Computed values

With LDA, we obtain for MgCd₂Te₃ [P3̄m1] a volume of 25.7 Å³/atom.
Calculations on 1T-tantalum diselenide (+1.6% uniaxial strain along [11-20]) with rVV10 yield a volume of 23.0 Å³/atom. As measured, unstrained TaSe2 (P63/mmc) has a volume of 21.67 Å³/atom (diffraction).
With PET-OMat-S (machine-learned potential), we obtain for Ru2CuPtO8 [Immm] a volume of 10.7 Å³/atom.
Calculations on Cs₂RbI₃ [P3̄m1] with r2SCAN yield a volume of 56.2 Å³/atom.
With Hartree-Fock, we obtain for SrMg₂Sb₂ [I4/mmm] a volume of 32.5 Å³/atom. In experiments on SrMg2Sb2 (P-3m1), the volume is 29.96 Å³/atom (diffraction).
Calculations on ZrTi₂VGe₂ [P4mm] with PET-OMat-S (machine-learned potential) yield a volume of 16.8 Å³/atom.
With r2SCAN, we obtain for CaCdGe [P4/nmm] a volume of 23.7 Å³/atom.
With GAM, we obtain for magnesium telluride (MgTe) [Fm3̄m] a volume of 27.7 Å³/atom. As measured, MgTe (P63mc) has a volume of 33.00 Å³/atom (diffraction).
Calculations on LaCoIn₅ [P4/mmm] with optB86b-vdW yield a volume of 23.3 Å³/atom.
With rVV10, we obtain for Hf4ZrS9Te [P3m1] (+1.5% uniaxial strain along [11-20]) a volume of 23.8 Å³/atom.
Calculations on In5Ga2AsSb6 [R3m] with HSE03 yield a volume of 32.5 Å³/atom.
With MACE-MPA-0 (machine-learned potential), we obtain for TiSe [P63/mmc] a volume of 17.3 Å³/atom. Measurements on it find a volume of 17.06 Å³/atom (diffraction).
Calculations on HfCuIn [P63mc] with HSE06 yield a volume of 18.8 Å³/atom.
Calculations on CuAu-ordered Ga₂AsSb [P4̄m2] with LDA yield a volume of 24.8 Å³/atom.
With WC, we obtain for ScPtSn [F4̄3m] a volume of 21.4 Å³/atom. Experimentally, ScPtSn (P-62c) has a volume of 19.13 Å³/atom (diffraction).
Calculations on Mg₂TaCu [I4/mmm] with r2SCAN yield a volume of 17.1 Å³/atom.
With CHGNet 0.3.0 (machine-learned potential), we obtain for Al4CO4 [Cmc21] (+1.5% uniaxial strain along [001]) a volume of 12.7 Å³/atom. Experiment gives unstrained Al4CO4 (Cmc21) a volume of 12.46 Å³/atom (diffraction).
With MACE-MPA-0 (machine-learned potential), we obtain for AlLa₂Y [P4mm] a volume of 30.6 Å³/atom.
With TM, we obtain for MgZr3C [Pm-3m] a volume of 19.2 Å³/atom.
With BEEF-vdW, we obtain for SrCu2Te2 [P-3m1] a volume of 26.8 Å³/atom.
Calculations on MgCd₂HgS₄ [Pm] (+1.2% uniaxial strain along [001]) with MS-PBEl yield a volume of 25.5 Å³/atom.
Calculations on gallium nitride (GaN) (+2.4% uniaxial strain along [11-20]) with rMS-RPBEl yield a volume of 11.7 Å³/atom. Experimentally, unstrained GaN (P63mc) has a volume of 11.52 Å³/atom (diffraction).
With GAM, we obtain for Pb₈SSe₃Te₄ [R3̄m] a volume of 35.0 Å³/atom.
Calculations on Pd₂PtTe₃Se₃ [R3] with rev-vdW-DF2 yield a volume of 23.1 Å³/atom.